| Crystal | Symmetry | Case | measured | Functional | Remark | Result |
|---|---|---|---|---|---|---|
| tetragonal Ag2BeGeO4 | I-4 | - | - | SevenNet-0 (machine-learned potential) | - | volume 12.2 Å³ per atom |
| cubic GaHf4Se8 | F-43m | - | - | DFT (PBEsol) | - | lowest optical phonon at the zone centre (negative if imaginary) 59.91 cm⁻¹ |
| triclinic C24H16F4I2N2 | P-1 | -1.2% uniaxial strain parallel to [010] | - | HSE06+D3(BJ) | doubtful: the cells may differ in a second way, such as a distortion that only some of them made, so their differences needn't come from the stated change | calculated band gap 4.34 eV |
| hexagonal InPtU | P-62m | - | - | HSE06 hybrid DFT | - | calculated band gap 0.00 eV |
| FeCdSn5 | Ama2 | - | - | PET-OMat-S (machine-learned potential) | without LO-TO splitting | highest zone-center phonon 210 cm⁻¹ |
| 3R-gallium monoselenide | - | uniaxial ε_[1-100] = +2.4%, ε_⊥ = 0 | - | DFT-LDA | - | energy relative to the unstrained cell 4.088 meV/atom; uniaxial stress, positive in tension 2.215 GPa |
| Rh3IrAl4 | P4/mmm | - | - | HSE12s | - | density of states within about 0.2 eV of the Fermi level 0.164 states/eV per atom |
| hexagonal Au2Pb3 | P63/mmc | biaxially strained by -0.5% in the (0001) plane | - | HSE06 hybrid DFT | - | density of states within about 0.2 eV of the Fermi level 0.433 states/eV per atom; energy relative to the unstrained cell 0.166 meV/atom; mean in-plane stress, positive in tension -0.276 GPa |
| cubic AuBa | Pm-3m | - | - | DFT (PBEsol) | without LO-TO splitting | highest zone-center phonon 80 cm⁻¹ |
| orthorhombic mercury monoxide | - | +0.75% uniaxial strain parallel to [100] | unstrained HgO (Pnma): volume 16.07 Å³/atom (diffraction) | r²SCAN+D3(BJ) | - | volume 16.2 Å³ per atom |
| monoclinic ordered Hg0.5Zn0.5Se | Cm | +1.5% uniaxial strain parallel to [11-20] | - | HSE06 hybrid DFT | - | longest distance from Se to its first shell of neighbours 2.651 Å; mean transverse strain -0.473 % |
| orthorhombic Ni2PdSn | Ama2 | at p = 4 GPa | - | DFT (PBEsol) | - | density of states within about 0.2 eV of the Fermi level 0.512 states/eV per atom |
| orthorhombic Nb3Pt8V | Immm | - | - | LAK | - | calculated band gap 0.00 eV |
| Pb2SnS3 | Pmmn | - | - | r2SCAN meta-GGA | - | formation energy -0.59 eV per atom |
| monoclinic In2Pd4SbSn | Pm | - | - | DFT (PBEsol) | - | formation energy -0.51 eV per atom |
| tetragonal FrNbRb2Te4 | I-42m | - | - | LAK | - | hole mass (harmonic mean over directions) 0.912 m_e |
| hexagonal MoSe6V2 | P-6m2 | - | - | r²SCAN+rVV10 | - | largest spin moment on one atom 1.120 μB |
| tetragonal Fe2MgMnN | P4/mmm | - | - | sX-LDA | - | calculated band gap 0.00 eV |
| rhombohedral CuLaPdZn | R3m | biaxially strained by -1.5% in the (0001) plane | - | r²SCAN+rVV10 | - | volume 19.5 Å³ per atom |
| cubic AlIr2V | Fm-3m | in the Mn2VAl lattice | - | MVS | - | density of states within about 0.2 eV of the Fermi level 0.847 states/eV per atom; mean Fermi velocity 2.021 10⁵ m/s; spin polarisation near the Fermi level 95.98 %; largest spin moment on one atom 1.367 μB |
| orthorhombic C4H16Cl6N2Pt | Immm | -0.8% uniaxial strain parallel to [100] | - | rVV10 | - | volume 13.2 Å³ per atom |
| cubic caesium lead chloride | Pm-3m | - | - | HSE06@PBE | - | calculated band gap 2.66 eV |
| rhombohedral copper dioxide | R-3m | - | CuO2 (Fmmm): volume 18.93 Å³/atom (diffraction) | rev-vdW-DF2 | - | volume 9.9 Å³ per atom |
| triclinic Al2C6Cl10N2S4 | P-1 | - | volume 22.63 Å³/atom (293 K, diffraction) | HSE06+D3 | - | volume 23.1 Å³ per atom |
| tetragonal EuGe2PdRu | I-4m2 | - | - | r2SCAN meta-GGA | - | formation energy -0.72 eV per atom |
| rhombohedral Cd7STe6 | R3m | biaxially strained by +0.5% in the (0001) plane | - | HSE06 hybrid DFT | - | strain normal to the (0001) plane -0.396 % |
| hexagonal AsPdRh | P-62m | - | - | r2SCAN meta-GGA | - | density of states within about 0.2 eV of the Fermi level 0.266 states/eV per atom |
| Sc5FeAg4 | P4/mmm | - | - | PET-OMat-S (machine-learned potential) | - | formation energy -0.25 eV per atom |
| tetragonal CdN2Zr | I41/amd | in the MgZrN2 lattice | - | DFT (PBEsol) | - | elastic constant C33 454.3 GPa; elastic constant C44 88.87 GPa; Poisson's ratio (Hill average) 0.339; longitudinal speed of sound in a polycrystal 7.393 km/s; transverse speed of sound in a polycrystal 3.645 km/s; elastic Debye temperature 543.3 K |
| tetragonal NdSbSc | I4/mmm | - | - | r²SCAN+SOC | doubtful: the cells may be in different spin or electronic states, so their differences needn't come from the stated change | density of states within about 0.2 eV of the Fermi level 1.136 states/eV per atom |
| triclinic C22H32Te4 | P-1 | - | - | SCAN+rVV10 | - | hole mass (harmonic mean over directions) 1.139 m_e |
| stannite Cu2GeHgS4 | I-42m | +2% (100) biaxial strain, out-of-plane dimension fixed | - | DFT-LDA | - | energy relative to the unstrained cell 8.353 meV/atom; mean in-plane stress, positive in tension 3.390 GPa |